First-principles data

Within r2SCAN, AlB2-type B₂Sc (+3% [11-20]/[0001] shear strain) is found to have a density of states N(E) averaged over approximately EF ± 0.2 eV of 0.281 states/eV per atom, an average vF of 6.298 10⁵ m/s, a direction-averaged Drude plasma frequency of 5.576 eV, a direction-averaged resistivity scaling figure of merit (ρ0λ) of 10.60 10⁻¹⁶ Ω m², an E(ε) − E(0) of 5.338 meV atom⁻¹ and a shear stress of 5.684 GPa.
Within PBEsol, delta′-NNb (P6₃/mmc) (pressurized to 4 GPa) is found to have a density of states N(E) averaged over approximately EF ± 0.2 eV of 0.198 states/eV per atom, an average vF of 4.816 10⁵ m/s, a direction-averaged Drude plasma frequency of 3.525 eV, a ħω_p,ab of 3.287 eV, a free-carrier plasma energy in the c direction of 3.959 eV and a direction-averaged resistivity scaling figure of merit (ρ0λ) of 20.46 10⁻¹⁶ Ω m². As measured, NNb (Fm-3m) has a plasma energy of 10.6 eV (film, ellipsometry) and a plasma energy of 8.89 eV (film, Drude-Lorentz fit to a published dielectric function).
Hf2CuAl (Fm-3m) was studied in r2SCAN (remark: doubtful), where its density of states N(E) averaged over approximately EF ± 0.2 eV equals 0.359 states/eV per atom.
MgCuO2 (R3m) was studied in r2SCAN, where its density of states N(E) averaged over approximately EF ± 0.2 eV equals 0.704 states/eV per atom and its average vF equals 1.985 10⁵ m/s.
tetragonal C₂La (I4/mmm) (+2.4% biaxial strain parallel to (001)) was studied in r2SCAN, where its density of states N(E) averaged over approximately EF ± 0.2 eV equals 0.342 states/eV per atom, its average vF equals 7.310 10⁵ m/s, its direction-averaged Drude plasma frequency equals 5.528 eV, its ħω_p,ab equals 4.976 eV, its free-carrier plasma energy in the c direction equals 6.491 eV and its direction-averaged resistivity scaling figure of merit (ρ0λ) equals 13.26 10⁻¹⁶ Ω m².
NiAs-type PtSn (P63/mmc) was studied in optB88-vdW, where its density of states N(E) averaged over approximately EF ± 0.2 eV equals 0.402 states/eV per atom and its average vF equals 9.010 10⁵ m/s.
CdCo₂Ge (cadmium cobalt germanide) (Fm-3m) was studied in PBEsol, where its density of states N(E) averaged over approximately EF ± 0.2 eV equals 0.724 states/eV per atom, its average vF equals 2.957 10⁵ m/s, its spin polarization P close to the Fermi level equals 33.12 % and its maximum local spin moment equals 0.300 Bohr magnetons.
WCu intermetallic (P4/nmm) was studied in PBEsol, where its density of states N(E) averaged over approximately EF ± 0.2 eV equals 0.541 states/eV per atom, its average vF equals 3.934 10⁵ m/s, its Voigt–Reuss–Hill shear modulus equals 69.97 GPa, its Young's modulus (Voigt–Reuss–Hill average) equals 190.3 GPa, its elastic stiffness constant C11 equals 304.7 GPa and its elastic stiffness constant C12 equals 225.3 GPa.
Within WC, Heusler Ni₂ScSn is found to have a density of states N(E) averaged over approximately EF ± 0.2 eV of 0.636 states/eV per atom and an average vF of 3.768 10⁵ m/s.
Within PW91, ZnSe (zinc selenide) (Fm-3m) (remark: doubtful) is found to have a density of states N(E) averaged over approximately EF ± 0.2 eV of 0.284 states/eV per atom.
β′-AgMg was studied in PBE, where its density of states N(E) averaged over approximately EF ± 0.2 eV equals 0.288 states/eV per atom, its average vF equals 12.63 10⁵ m/s, its Voigt–Reuss–Hill shear modulus equals 28.72 GPa, its Young's modulus (Voigt–Reuss–Hill average) equals 74.98 GPa, its elastic stiffness constant C11 equals 81.20 GPa and its elastic stiffness constant C12 equals 55.57 GPa. In experiments on it, the C11 is 85.35 GPa (beta', single crystal, 200 K) and the C12 is 56.35 GPa (single crystal, 300 K, ultrasonic pulse-echo).
Within PBE, HfTaN₂ (hafnium tantalum nitride) (P-6m2) is found to have a density of states N(E) averaged over approximately EF ± 0.2 eV of 0.323 states/eV per atom and an average vF of 4.929 10⁵ m/s.